When ordered Si₀.₅Ge₀.₅ (space group No. 119) is calculated with LDA (remark: doubtful: it includes the strain energy of another functional's geometry), the E_form is 0.2 eV per atom.

We ran r2SCAN on Ru₃MoZr₂Si₃ (space group No. 38) (+1.5% biaxial (001) strain at constant perpendicular cell length) and found that its computed band gap E_g is 0.0 eV.

We ran PBE+SOC on ordered ZnSn₀.₅Si₀.₅O₃ (space group No. 146) (+1.2% (0001) biaxial strain) and found that its computed band gap E_g is 2.3 eV.

We ran LDA on Cd₃PbSe₂Te₂ (space group No. 6) and found that its computed band gap E_g is 0.8 eV.

When PbGeSi14 (space group P-42m) is calculated with GFN1-xTB (tight binding), the G_H is 38.73 GPa, the VRH Young's modulus is 99.45 GPa, the single-crystal elastic constant C11 is 114.7 GPa, the single-crystal elastic constant C12 is 57.33 GPa, the single-crystal elastic constant C13 is 57.58 GPa and the single-crystal elastic constant C33 is 115.9 GPa.

We ran PBEsol on LiInS (space group No. 123) and found that its crystallographic density D_x is 4.027 g cm⁻³, its avg. NN distance r_NN is 2.513 Å, its unit cell dimension a is 3.494 Å, its unit-cell parameter c is 5.197 Å and its ⟨d_NN⟩ (S site, 6-fold coordination) is 2.513 Å.

When AlCr₃B₄ (space group No. 47) (-1.5% uniaxial strain parallel to [010]) is calculated with SevenNet-l3i5 (machine-learned potential), the strain-induced change in total energy is 1.920 meV/atom and the uniaxial stress σ (positive in tension) is -4.671 GPa.

Experiment gives TiCdO3 (R-3) a volume of 11.85 Å³/atom (diffraction). When ilmenite TiCdO₃ (space group No. 148) is calculated with PBEsol, the cell volume per atom is 12 Å³/atom.

When K6ZnTe4 (space group P63mc) is calculated with PBE, the E_form is -1.0 eV per atom.

We ran PBE+U on V₃MnLi₂O₈ (space group No. 159) and found that its computed lowest unoccupied minus highest occupied band energy on the Brillouin-zone sampling grid (can exceed the band gap, 0 if smaller than 0.1 eV) is 1.40 eV.

We ran PET-OMAD-S (machine-learned potential) on ordered Ba₀.₅Sr₀.₅HfO₃ (space group No. 123) (+0.75% (001) biaxial strain) and found that its cell volume per atom is 14 Å³/atom.

We ran AM05 on ZnPbSSe (space group No. 123) and found that its cell volume per atom is 22 Å³/atom.

When ordered Cd₀.₅Zn₀.₅S₀.₅Se₀.₅ (space group No. 25) is calculated with PBEsol, the unit cell dimension a is 4.003 Å, the unit-cell parameter b is 4.054 Å, the unit-cell parameter c is 5.787 Å, the crystallographic density D_x is 5.107 g cm⁻³, the avg. NN distance r_NN is 2.420 Å and the shortest Se–neighbor distance in the first coordination shell is 2.443 Å.

When GaAlAs2 (space group P3m1) (P3m1 order with 50% unlike pairs) is calculated with PBEsol, the unit cell dimension a is 3.999 Å, the unit-cell parameter c is 19.76 Å, the crystallographic density D_x is 4.487 g cm⁻³ and the avg. NN distance r_NN is 2.453 Å.

We ran PBE+D3(BJ) on ZnIn2S4 (space group P63mc) (-3% uniaxial strain along [1-100]) (remark: without LO-TO splitting) and found that its highest-frequency Γ mode without LO–TO splitting is 372 cm^-1.

We ran PBE on ordered NiGe₀.₅Si₀.₅ (space group No. 26) (+4.5% [010]/[001] shear strain) and found that its avg. NN distance r_NN is 2.314 Å, its shortest Si–neighbor distance in the first coordination shell is 2.262 Å and its longest Si–X distance (X = first-shell neighbor) is 2.807 Å.

In the lab, GaN (P63mc) shows a volume of 11.52 Å³/atom (diffraction). When GaN (space group No. 194) is calculated with rev-vdW-DF2, the cell volume per atom is 16 Å³/atom.

When ordered Sn₀.₅Si₀.₂₅Ge₀.₂₅O₂ (space group No. 71) (+3% biaxial (001) strain at constant perpendicular cell length) is calculated with MACE-MPA-0 (machine-learned potential), the strain-induced change in total energy is 33.76 meV/atom and the average in-plane stress (tensile positive) is 15.72 GPa.

We ran optB88-vdW on Cu₅Mg₂ (space group No. 139) (-1.5% (001) biaxial strain) and found that its electronic density of states near the Fermi level (within about 0.2 eV) is 0.311 states/eV per atom.

When unstrained MoP (P-6m2) is measured, the volume is 14.35 Å³/atom (diffraction). When MoP (space group P-6m2) (-2% biaxial strain in the (0001) plane) is calculated with PBEsol, the cell volume per atom is 14 Å³/atom.

We ran PET-OMAD-S (machine-learned potential) on Sn₃N₄ (space group No. 220) and found that its cell volume per atom is 15 Å³/atom.

When CaPbTi2O6 (space group P4/mmm) is calculated with LDA, the cell volume per atom is 11 Å³/atom.

We ran PBEsol on hcp Cu (-2.4% (112̄0) biaxial strain) and found that its minimum optical phonon frequency ω_min at the Γ point (imaginary modes negative) is 112.3 cm^-1.

When Al₂InN₃ (space group No. 36) is calculated with r2SCAN, the electron effective mass m* is 0.26 m_0.

When ordered Na₀.₅Li₀.₅S (space group No. 194) is calculated with PET-OMAD-S (machine-learned potential), the B_0 is 32 GPa.

When ordered WS₀.₅Se₁.₅ (space group No. 156) (-1% uniaxial strain parallel to [11̄00]) is calculated with PET-OMat-S+D3(BJ) (machine-learned potential), the strain-induced change in total energy is 1.157 meV/atom and the uniaxial stress σ (positive in tension) is -1.938 GPa.

When PbLi₂NAs (space group No. 123) (+1% (001) biaxial strain) is calculated with optB88-vdW, the cell volume per atom is 17 Å³/atom.

We ran PBEsol on ordered Sn₀.₂Si₀.₃Ge₀.₅ (space group No. 5) and found that its hole effective mass (harmonic mean over directions) is 0.102 m_0.

In experiments on unstrained Mn2Ti (P63/mmc), the volume is 13.38 Å³/atom (diffraction). We ran LDA on Mn₂Ti (space group No. 194) (-2% (0001) biaxial strain) and found that its cell volume per atom is 12 Å³/atom.

When VFeO₄ (space group No. 63) (+2.25% [001]/[010] shear strain) is calculated with PBE (remark: not the ground state), the net magnetic moment μ is 0.8 μB per atom.

We ran PBEsol on NbTiSi₂ (space group No. 71) (+1% biaxial (001) strain at constant perpendicular cell length) and found that its electronic density of states near the Fermi level (within about 0.2 eV) is 0.484 states/eV per atom, its mean magnitude of the group velocity on the Fermi surface is 5.402 10⁵ m/s, its strain-induced change in total energy is 2.864 meV/atom and its average in-plane stress (tensile positive) is 3.110 GPa.

As measured, CdTe (F-43m) has a volume of 34.01 Å³/atom (diffraction). We ran revPBE on CdTe (space group No. 181) and found that its cell volume per atom is 34 Å³/atom.